Calculated properties

With RPBE, we obtain for SrTiO3 (Pm-3m) (on the lattice of SrMnO3) a Poisson's ratio (Voigt–Reuss–Hill average) of 0.246, a polycrystalline longitudinal sound velocity of 8.556 km s⁻¹, a vt (polycrystal) of 4.966 km s⁻¹ and an elastic-constant Debye temperature TD of 721.4 K. Measurements on SrTiO3 (perovskite, Pm-3m) find a transverse speed of sound of 4.77 km/s (isotropic aggregate value). Measurements on unstrained SrTiO3 (Pm-3m) find a Poisson's ratio of 0.23. Measurements on unstrained SrTiO3 (perovskite, cubic, Pm-3m) find a longitudinal speed of sound of 8.029 km/s (298 K, Hill average of single-crystal constants, ultrasonic pulse) and a Debye temperature of 689.6 K (298 K, from elastic constants, Hill average of single-crystal constants, ultrasonic pulse). With MACE-MPA-0 (machine-learned potential), we obtain for cubic perovskite KNbO3 (+2% biaxial strain in the (001) plane) an atomic volume of 13.8 Å^3/atom. Experiment gives unstrained KNbO3 (P4mm) a volume of 12.98 Å³/atom (diffraction). With PBEsol, we obtain for Ba2TiNbO6 (P4/mmm) (at 10 GPa) a (V − V0)/V0 of -4.817 %. With r2SCAN+D3(BJ), we obtain for VGe2Sb (P3m1) (at 2 GPa) a (V − V0)/V0 of -3.543 %. With HSE06@PBE, we obtain for a sheet of YInSe2Cl2 (on the lattice of YInTe2Cl2) a computed bandgap of 3.27 eV. With PBEsol, we obtain for Li3Sb (Fm-3m) a G_VRH of 27.89 GPa, a Young's modulus (Voigt–Reuss–Hill average) of 65.72 GPa, a c11 of 48.99 GPa, a c12 of 26.58 GPa and a c44 of 50.45 GPa. Calculations on PbZnSSe (P3m1) with PBE+D3(BJ) yield a cell parameter a of 3.918 angstrom, a lattice parameter c of 15.19 angstrom, a density ρ of 6.311 g/cm³, an average distance from each atom to its closest neighbor of 2.553 angstrom, a distance from selenium to the closest atom in its first coordination shell of 2.762 angstrom and a longest center-to-vertex distance in the Se coordination polyhedron of 2.806 angstrom. Calculations on MgZnSc4O8 (F-43m) (on the lattice of MgZnGa4O8) with PBEsol yield a reciprocal of the direction-averaged inverse hole effective mass of 1.102 m_e.